DFT results

CdSr2Sb2 [Cmc21, No. 36], under uniaxial strain of +0.5% in the [001] direction
functional: revM11
calculated energy gap: 5.12 eV

Ag2ZnSiSe4 [I-42m], on the lattice of Ag2ZnSiS4
functional: hybrid DFT (HSE06)
calculated energy gap: 1.95 eV

Te4Sb3AsBr4 [Cm, No. 8], lattice fixed to that of Te4Sb3AsI4
functional: HSE06+D3(BJ)
calculated energy gap: 1.16 eV

RbBrF2 [R-3m, No. 166], under biaxial strain of -0.75% in the (0001) plane
functional: r²SCAN+D3(BJ)
calculated energy gap: 3.38 eV

Ca5Te3SSe [Cm, No. 8]
functional: DFT (r2SCAN)
calculated energy gap: 1.89 eV

ScGaN2 [R-3m], +2.4% uniaxial strain along [11-20]
functional: GW (G0W0@HSE06)
calculated energy gap: 2.81 eV

InScN2 [P4/nmm, No. 129], under biaxial strain of -0.75% in the (001) plane
functional: TPSSh
calculated energy gap: 1.18 eV

Te4O9 [R-3]
functional: PBE0
calculated energy gap: 4.28 eV

delafossite AgInO2 [R-3m]
functional: hybrid DFT (HSE06)
calculated energy gap: 1.63 eV
experiment: band gap 2.05 eV (3-layer polytype, powder, diffuse reflectance)

AlGaCdSSe3 [P1, No. 1], under biaxial strain of +2% in the (001) plane
functional: HSE12
calculated energy gap: 3.17 eV

Cu2Pt3Pd3 [Immm, No. 71]
functional: hybrid DFT (HSE06)
calculated energy gap: 0.00 eV

D022 Pd3Ta, under uniaxial strain of +2.4% in the [100] direction
functional: hybrid DFT (HSE06)
calculated energy gap: 0.00 eV

Al2Ir3Zr2 [R-3m, No. 166], lattice fixed to that of Zr2Ir3In2
functional: DFT (r2SCAN)
calculated energy gap: 0.00 eV

MgLuNO [P4/mmm, No. 123], lattice fixed to that of LuFeNO
functional: r²SCAN+rVV10
calculated energy gap: 1.31 eV

Al3GaP3As [Pm, No. 6]
functional: hybrid DFT (HSE06)
calculated energy gap: 2.10 eV

Pb2Si3Ge5 [R3m]
functional: DFT (PBEsol)
calculated energy gap: 0.00 eV